Q: What does r2SCAN give for Mo2 Nb1 (P-3m1)?
A: The lattice constant a is 4.503 Å, the lattice constant c is 2.790 Å, the density is 9.652 g/cm³, the mean distance to the nearest neighbour is 2.756 Å and the shortest distance between two atoms is 2.750 Å.

Q: What does PBEsol give for Au_Zn in Mg1 O2 Zn1 (R-3m) (1/7 substitution)?
A: The lattice constant a is 3.031 Å, the lattice constant c is 14.81 Å, the mean distance from the doped site to its 6 nearest neighbours is 2.298 Å and the change in volume per atom is 3.542 %.

Q: What does r2SCAN give for Hg substituting for Al in Al (Fm-3m) (1 in 27)?
A: The lattice constant a is 4.012 Å, the mean distance from the doped site to its 12 nearest neighbours is 2.876 Å and the change in volume per atom is 1.732 %.

Task: estimate the PBEsol result for B1 Fe2 (I4/mcm).
Answer: lattice constant a 4.984 Å, lattice constant c 4.157 Å, density 7.880 g/cm³, mean distance to the nearest neighbour 2.113 Å and shortest distance between two atoms 2.078 Å
In the lab, it shows a = 5.132 Å (tetragonal) and a density of 7.3 g/cm³ (tetragonal).

Task: estimate the PBE+D3(BJ) result for Bi_Mo (site 1 of 3) in Mo3 S2 Se6 W1 (Cm) (1/6 substitution).
Answer: lattice constant a 25.57 Å, lattice constant b 3.349 Å, lattice constant c 5.800 Å, mean distance from the doped site to its 6 nearest neighbours 2.715 Å and change in volume per atom 5.167 %

Q: What does PBEsol give for Hg substituting for Ag in Na3AgO (R-3m) (1 in 7)?
A: The lattice constant a is 6.506 Å, the lattice constant c is 7.987 Å, the mean distance from the doped site to its 12 nearest neighbours is 3.334 Å and the change in volume per atom is 0.434 %.

Q: What does r2SCAN give for Ge_Sb in half-Heusler NbFeSb (1/8 substitution)?
A: The lattice constant a is 5.899 Å, the mean distance from the doped site to its 4 nearest neighbours is 2.524 Å and the change in volume per atom is -1.273 %.

Q: What does PBEsol give for Co4 Mn1 Ni3 (P-4m2)?
A: The lattice constant a is 3.489 Å and the lattice constant c is 6.943 Å.

Task: estimate the PBEsol result for Sb_S (site 3 of 4) in Mg1 S1 (P6_3mc) (Sb doping level: 3.12%).
Answer: lattice constant a 4.008 Å, lattice constant c 26.27 Å, mean distance from the doped site to its 4 nearest neighbours 2.724 Å and change in volume per atom 1.308 %

Task: estimate the r2SCAN result for C_N (next to 2 Mo and 4 Nb) in Mo1 N2 Nb1 (Pmm2) (C doping level: 25%).
Answer: lattice constant a 2.838 Å, lattice constant b 2.935 Å, lattice constant c 5.064 Å, mean distance from the doped site to its 6 nearest neighbours 2.207 Å and change in volume per atom 0.932 %

Q: What does PBE+D3(BJ) give for Nb substituting for W (next to 6 Se) in WMoSSe3 (P3m1) (16.7% Nb)?
A: The lattice constant a is 3.259 Å, the lattice constant c is 25.00 Å, the mean distance from the doped site to its 6 nearest neighbours is 2.555 Å and the change in volume per atom is 0.205 %.

Task: estimate the rev-vdW-DF2 result for In_Mo (site 2 of 2) in Mo3 Te8 W1 (P-6m2) (1/9 substitution).
Answer: lattice constant a 3.569 Å, mean distance from the doped site to its 6 nearest neighbours 2.966 Å and change in volume per atom 1.949 %

Task: estimate the LDA result for Ge1 N2 Zn1 (R3m).
Answer: lattice constant a 3.157 Å and lattice constant c 15.60 Å

Q: What does r2SCAN give for diamond (C)?
A: The lattice constant a is 3.557 Å.
Experimentally, C (Fd-3m) has a = 3.57 Å (diamond, natural diamond).

Task: estimate the PBE result for Ga1 In1 Sc4 (P-6m2).
Answer: lattice constant a 4.951 Å, lattice constant c 6.211 Å, density 4.588 g/cm³, mean distance to the nearest neighbour 2.924 Å and shortest distance between two atoms 2.859 Å

Q: What does PBE+D3(BJ) give for As_S (next to 3 Mo) in Mo1 S4 Zr1 (P-6m2) (1/16 substitution)?
A: The lattice constant a is 3.360 Å, the lattice constant c is 11.78 Å, the mean distance from the doped site to its 3 nearest neighbours is 2.586 Å and the change in volume per atom is -0.706 %.

Task: estimate the PBE+D3(BJ) result for 1T-TaS2.
Answer: lattice constant a 3.328 Å, lattice constant c 5.777 Å, density 7.344 g/cm³, mean distance to the nearest neighbour 2.467 Å and mean spacing of the layers 5.777 Å
When it is measured, a = 3.366, c = 5.898 Å (powder XRD refinement) and the density is 7.16 g/cm³ (1s, x-ray).

Q: What does PBE give for rock-salt CaO (Fm-3m)?
A: The lattice constant a is 4.831 Å, the density is 3.303 g/cm³, the mean distance to the nearest neighbour is 2.416 Å and the shortest distance between two atoms is 2.416 Å.
When CaO (Fm-3m) is measured, a = 4.815 Å and the density is 3.4 g/cm³ (cubic, 293 K).

Task: estimate the PBEsol result for Ni_Si (next to 6 Co, 1 Pt and 6 Si) in Co3 Pt1 Si4 (R3) (Ni doping level: 6.25%).
Answer: lattice constant a 6.318 Å, lattice constant c 7.950 Å, mean distance from the doped site to its 13 nearest neighbours 2.600 Å and change in volume per atom -0.100 %

Q: What does PBEsol give for Ga1 Li1 S1 Se1 (Pmn2_1)?
A: The lattice constant a is 3.873 Å, the lattice constant b is 8.292 Å, the lattice constant c is 5.406 Å, the density is 3.590 g/cm³, the mean distance to the nearest neighbour is 2.345 Å and the shortest distance between two atoms is 2.293 Å.

Task: estimate the PBEsol result for Ta_Nb in C1 Nb1 (I4/mmm) (-0.8% (001) epitaxial strain, dopant fraction 1/16).
Answer: lattice constant a 3.116 Å, lattice constant c 4.462 Å, mean distance from the doped site to its 6 nearest neighbours 2.203 Å and change in volume per atom -0.005 %

Task: estimate the PBEsol result for Zn substituting for Mg in MgGaAlO4 (Imma) (1 in 4).
Answer: lattice constant a 5.779 Å, lattice constant b 5.856 Å, lattice constant c 8.252 Å, mean distance from the doped site to its 4 nearest neighbours 1.962 Å and change in volume per atom -0.097 %

Task: estimate the r2SCAN result for Sb_S (site 2 of 3) in Cd2 S3 Se1 Zn2 (Pm) (Sb doping level: 16.7%).
Answer: lattice constant a 7.011 Å, lattice constant b 4.136 Å, lattice constant c 7.063 Å, mean distance from the doped site to its 4 nearest neighbours 2.616 Å and change in volume per atom 4.605 %

Q: What does LDA give for Ga_Mg in Mg1 O1 (P4_2/mnm) (1/16 substitution)?
A: The lattice constant a is 5.471 Å, the lattice constant c is 3.245 Å, the mean distance from the doped site to its 4 nearest neighbours is 1.889 Å and the change in volume per atom is 0.965 %.

Q: What does PBE give for a (111) surface slab of Al2 Pd1 (approximately 14 Å thick)?
A: The lattice constant a is 4.203 Å, the mean distance to the nearest neighbour is 2.541 Å and the height between the outermost atoms is 11.50 Å.

Task: estimate the PBE result for 1H-CaAlSi (P-6m2).
Answer: lattice constant a 4.211 Å, lattice constant c 4.386 Å, density 2.345 g/cm³, mean distance to the nearest neighbour 2.712 Å and shortest distance between two atoms 2.431 Å
In the lab, it shows a = 4.196, c = 4.414 Å (hexagonal 1H, flat AlSi planes, single crystal, synchrotron x-ray and neutron diffraction).

Task: estimate the PBE result for W5Mo2 (I4/mmm).
Answer: lattice constant a 3.175 Å and lattice constant c 22.23 Å

Task: estimate the PBEsol result for P1 Sn1 Sr1 (P4/nmm).
Answer: lattice constant a 4.325 Å and lattice constant c 8.891 Å
Experimentally, it has a = 4.345, c = 8.942 Å (NbCrN type).

Task: estimate the PBEsol result for Pb_Zr (next to 6 N) in C1 N2 Zr3 (P-3m1) (1/12 substitution).
Answer: lattice constant a 3.296 Å, lattice constant c 8.009 Å, mean distance from the doped site to its 6 nearest neighbours 2.459 Å and change in volume per atom 3.456 %

Task: estimate the PBE result for Ga_Si in Sb2 Si1 Zn1 (P3m1) (Ga doping level: 11.1%).
Answer: lattice constant a 4.309 Å, lattice constant c 7.129 Å, mean distance from the doped site to its 4 nearest neighbours 2.738 Å and change in volume per atom 0.103 %

Q: What does PBEsol give for stage-1 LiC6?
A: The lattice constant a is 4.310 Å, the lattice constant c is 3.632 Å, the density is 2.245 g/cm³, the mean distance to the nearest neighbour is 1.560 Å and the shortest distance between two atoms is 1.434 Å.
In experiments on it, a = 4.305, c = 3.706 Å (first-stage graphite intercalation compound).

Q: What does LDA give for Zr_Y (site 1 of 3) in N2 Sc1 Y1 (P3m1) (1/9 substitution)?
A: The lattice constant a is 3.267 Å, the lattice constant c is 15.96 Å, the mean distance from the doped site to its 6 nearest neighbours is 2.249 Å and the change in volume per atom is -1.036 %.